DFT-PBEsol predicts that YSc₄GaN₆ in P2/m has a volume of 11.5 Å³ per atom.

In experiments on SnTe (Fm-3m), the volume is 31.11 Å³/atom (diffraction). DFT-PBEsol predicts that CsCl-type SnTe has a volume of 27.6 Å³ per atom.

SOGGA11 predicts that MgZrTe₂ in P6₃/mmc has a ΔEf of -1.11 eV/atom.

DFT-PBEsol gives Co₂In₂SnSb in R3m (remark: without LO-TO splitting) a top zone-centre optical mode of 202 cm⁻¹.